First-principles data

Calculations on GaZn2PN4 in I-4 (+3% isotropic strain within the (001) plane) with LDA yield an energy relative to the unstrained cell of 14.60 meV/atom and a mean in-plane stress, positive in tension of 7.253 GPa.
With PET-MAD-S 1.6 (machine-learned potential), we obtain for intermetallic MoNb2W3 in P4/mmm an elastic constant C44 of 69.06 GPa, a Poisson's ratio (Hill average) of 0.324, a longitudinal speed of sound in a polycrystal of 4.439 km/s, a transverse speed of sound in a polycrystal of 2.267 km/s and an elastic Debye temperature of 296.4 K.
With TM, we obtain for intermetallic MnFe in P4/mmm a volume of 10.3 Å³ per atom.
Calculations on Rb2CsPF6 in R3 with HSE yield a calculated band gap of 5.99 eV.
Calculations on MgPb3SeTe3 in Amm2 with PET-OMAD-S (machine-learned potential) yield a lowest optical phonon at the zone centre (negative if imaginary) of 23.65 cm⁻¹.
Calculations on AlCaAsO in P63mc with mBJ yield a mean electron effective mass of 0.35 electron masses.
Calculations on SnHgS2 (tin mercury sulfide) in R-3m with HSE (remark: doubtful: it relaxed to a cell whose proportions differ from the given one's by over 8%) yield a volume of 28.6 Å³ per atom.
With GGA-PBEsol, we obtain for NaCsGe2F6 in Pm an elastic Debye temperature of 135.2 K.
With r²SCAN+D3(BJ), we obtain for rhombohedral dibismuth tritelluride (-3.6% [1-100] uniaxial strain, lateral dimensions fixed) a mean distance to the nearest neighbour of 3.059 Å, a shortest distance from Bi to its first shell of neighbours of 3.021 Å and a longest distance from Bi to its first shell of neighbours of 3.237 Å.
With r²SCAN, we obtain for β-trigermanium tetranitride (-2% isotropic strain within the (10-10) plane) (remark: without LO-TO splitting) a highest zone-center phonon frequency of 947 cm⁻¹. As measured, unstrained Ge3N4 (Fd-3m) has a highest zone-centre phonon of 856 cm⁻¹ (powder, Raman spectroscopy).
Calculations on intermetallic Sc2AgGa3 in P3m1 with GGA-PBEsol yield a lowest optical phonon at the zone centre (negative if imaginary) of 104.3 cm⁻¹.
With WC, we obtain for PtS (platinous sulfide) in P42/mmc (-0.5% strain applied along the [100] axis) an energy relative to the unstrained cell of 0.260 meV/atom and a uniaxial stress, positive in tension of -0.749 GPa.